Calculations on a sheet of GeSe (+3% biaxial strain in its plane) with r2SCAN+rVV10 yield an electron affinity χ of 3.51 eV.
Calculations on MoReS₂Se₂ in P-6m2 (-1% uniaxial strain along [1-100]) with optB88-vdW yield a density of states N(E) averaged over approximately EF ± 0.2 eV of 0.365 states/eV per atom.
With PET-OMAD-S+D3(BJ) (machine-learned potential), we obtain for HfSnS₂Se₂ in Pm a bulk modulus K of 43 GPa.
Calculations on CdHgS2 in P4/mmm with DFT (PBE) yield a calculated E_gap of 0.00 eV.
Calculations on CoAuAg₂ in Pmm2 (on the lattice of IrAuAg2) with LAK (remark: doubtful) yield an average vF of 6.554 10⁵ m/s.
With PET-MAD-S 1.6 (machine-learned potential), we obtain for MoRe₃S₄Te₄ in R3m a Voigt–Reuss–Hill shear modulus of 32.76 GPa, an aggregate Young's modulus Y (VRH) of 85.02 GPa, an elastic modulus C11 of 123.8 GPa, an elastic modulus C12 of 52.83 GPa, an elastic modulus C13 of 41.49 GPa and an elastic modulus C33 of 112.6 GPa.
With DFT (PBEsol), we obtain for gamma-titanium aluminide (at 6 GPa) a density of states N(E) averaged over approximately EF ± 0.2 eV of 0.880 states/eV per atom and an average vF of 3.769 10⁵ m/s.
As measured, FeCr2S4 (Fd-3m) at ambient pressure has a volume of 17.85 Å³/atom (diffraction). Calculations on spinel iron chromium sulfide (at 2.5 GPa) with LAK yield a volume of 18.0 Å³/atom.
Calculations on Ga2PN in P-4m2 (at 4 GPa) with DFT (PBEsol) yield a volume of 14.9 Å³/atom.
Calculations on TiVO₄ in I-4m2 (+1.5% biaxial strain in the (001) plane) with DFT (PBE) yield a total magnetic moment per atom of 0.16 μB per atom.
As measured, Fe2O3 (R-3c) has an ordered moment of 4.9 μB (α, for Fe). With DFT (PBEsol), we obtain for hematite (ferric oxide) (remark: doubtful: the run may have ended in a false, metastable or unconverged electronic or spin state) a maximum spin magnetic moment on a single atom of 2.984 μB.
When Ba2YTaO6 (Fm-3m) is measured, the band gap is 4.6 eV (powder, diffuse reflectance). Calculations on double perovskite barium yttrium tantalate in Fm-3m with DFT (PBEsol) yield a calculated Eg^dir of 3.412 eV.